## Pb7SnSe4Te4 (No. 6), -2.4% biaxial strain in the (010) plane, other dimensions held
HSE06 results
calculated band gap: 0.41 eV

## C10H6As4S4 (No. 69)
HSE06+D3(BJ) results
calculated band gap: 0.54 eV

## CoNiCuAl2 (P3m1), at 9 GPa
LDA results
calculated band gap: 0.00 eV

## HgMn3S2Te2 (R3m)
r²SCAN results
calculated band gap: 0.00 eV

## niobium phosphide (Nb3P2) (No. 127), on the lattice of Nb3B2
HSE06 results
calculated band gap: 0.00 eV

## ordered Sb2AsTe0.5S1.5 (No. 8), +1.6% uniaxial strain along [010], other dimensions held
rev-vdW-DF2 results
remark: doubtful: the gap is so narrow that the bands may be crossed or inverted
calculated band gap: 0.07 eV

## Ni-Sn-Bi compound NiSnBi (No. 166)
HSE06+D3(BJ) results
calculated band gap: 0.00 eV

## SrAs4O6Br2 (No. 139)
LDA results
calculated band gap: 0.00 eV

## ZnSiPAs (No. 9)
HSE06 results
calculated band gap: 1.86 eV

## Fe2AlB2 (Cmmm)
HSE06 results
calculated band gap: 0.00 eV
measured: band gap = 0 eV (metallic, no gap)

## Ag4IrCu3 (C2/m)
SG4 results
calculated band gap: 0.00 eV

## AlLaP2O6 (No. 166), at 15 GPa
HSE06 results
calculated band gap: 4.35 eV

## Ga4AlNP4 (No. 1), -0.8% biaxial strain in the (001) plane
HSE06 results
calculated band gap: 2.31 eV

## zirconium tantalum nitride (Zr3Ta5N6) (No. 12)
HSE12+SOC results
calculated band gap: 0.00 eV

## La-Co-Sn compound La6CoSn2 (No. 189), -0.75% biaxial strain in the (0001) plane
PBEsol results
calculated band gap: 0.00 eV

## monoclinic Cu2SiS3, +3% biaxial strain in the (001) plane
EV93 results
calculated band gap: 1.49 eV
measured: unstrained Cu2SiS3 (Cc): band gap = 2.56 eV (powder)

## niobium aluminum carbide (Nb5AlC2) (No. 187), on the lattice of Zr5AlC2
HSE06 results
calculated band gap: 0.00 eV

## titanium manganese selenide (TiMnSe4) (No. 12)
rVV10 results
calculated band gap: 0.00 eV

## ordered Hf0.8Ti0.2SSe (No. 156), +2% biaxial strain in the (0001) plane
HSE06+D3(BJ) results
calculated band gap: 0.91 eV

## Pu2SOBr2 (P-4m2)
HSE06 results
remark: doubtful
calculated band gap: 2.20 eV

## Ga5H9 (I4mm)
HSE06+D3(BJ) results
calculated band gap: 3.15 eV

## ordered MgSn0.5Si0.5N2 (No. 121), +1% uniaxial strain along [001], other dimensions held
vdW-DF2 results
calculated band gap: 1.47 eV

## MgCd3S3Se (Fmmm)
WC results
calculated band gap: 0.00 eV

## CuAg3Hg2Si2S8 (P1)
GW (G₀W₀@r²SCAN) results
calculated band gap: 1.30 eV